Calculated properties

N3Cl in Cmc21, at 8 GPa by r2SCAN+D3(BJ) -> cell volume per atom 13 Å3/atom
KZrSbO₅ in C2/c by SevenNet-l3i5 (machine-learned potential) -> cell volume per atom 16 Å3/atom
BaCa₂Sr₃F₆ in C2/m by r2SCAN meta-GGA -> cell volume per atom 24 Å3/atom
BaAu₂SiTe₃Se in Cm by DFT (PBEsol) -> cell volume per atom 29 Å3/atom
BiAlO3 in P4mm, at 20 GPa by PET-MAD-S 1.6 (machine-learned potential) -> cell volume per atom 10 Å3/atom
FeIr₂Rh in I-4m2, pressurized to 2 GPa by DFT (PBEsol) -> cell volume per atom 13 Å3/atom
In₃GaSb₂As₂ in P3m1 by MS2 -> cell volume per atom 30 Å3/atom
Bi2Cl2I3Br in P1 by r2SCAN+D3(BJ) -> cell volume per atom 39 Å3/atom
Heusler MnCo₂Sn, uniaxial strain ε = +1.5% along [110] by HSE06 hybrid DFT (remark: doubtful) -> cell volume per atom 15 Å3/atom [expt.: unstrained MnCo2Sn (Fm-3m): volume = 13.57 Å³/atom (diffraction)]
MoP₂ in Cmc2₁, uniaxial strain ε = -1.5% along [100] by HSE12s -> cell volume per atom 14 Å3/atom
Mg₆TlGaN in F-43m by PET-OMat-S (machine-learned potential) -> cell volume per atom 19 Å3/atom
MgTaRu₂ in Fm-3m by PET-OMAD-S (machine-learned potential) -> cell volume per atom 15 Å3/atom